Task: estimate the PBEsol result for In3AlNSb3 (space group #38) (remark: without LO-TO splitting).
Answer: maximum zone-center phonon frequency (no LO-TO splitting) 441 cm-1

Task: estimate the rVV10 result for SbTeCl (space group #12) (at the lattice parameters of SbSeCl) (remark: without LO-TO splitting).
Answer: maximum zone-center phonon frequency (no LO-TO splitting) 185 cm-1

Task: estimate the PBEsol result for SiO2 (space group #5) (remark: without LO-TO splitting).
Answer: maximum zone-center phonon frequency (no LO-TO splitting) 1174 cm-1
As measured, SiO2 (P42/mnm) has a highest zone-centre phonon of 966.2 cm⁻¹ (Raman).

Task: estimate the EAM (force field) result for TaCo2Al (space group #225) (under uniaxial strain of -2.25% in the [110] direction, other dimensions fixed) (remark: without LO-TO splitting).
Answer: maximum zone-center phonon frequency (no LO-TO splitting) 308 cm-1

Q: What does PET-MAD-S 1.6 (machine-learned potential) give for Hf2TaN3 (space group #71) (remark: without LO-TO splitting)?
A: The maximum zone-center phonon frequency (no LO-TO splitting) is 515 cm-1.

Q: What does PBEsol give for AcScTeO6 (space group P312) (+1% uniaxial strain along [0001]) (remark: without LO-TO splitting)?
A: The maximum zone-center phonon frequency (no LO-TO splitting) is 676 cm-1.

Task: estimate the r2SCAN result for Heusler Co2MnGa (under uniaxial strain of +1.6% in the [110] direction, other dimensions fixed) (remark: without LO-TO splitting).
Answer: maximum zone-center phonon frequency (no LO-TO splitting) 277 cm-1
In experiments on Co2MnGa (Fm-3m), the highest zone-centre phonon is 260 cm⁻¹ (film, room-temperature infrared reflectance and transmittance).

Q: What does LDA give for Ca4BiSe2I (space group #139) (remark: without LO-TO splitting)?
A: The maximum zone-center phonon frequency (no LO-TO splitting) is 222 cm-1.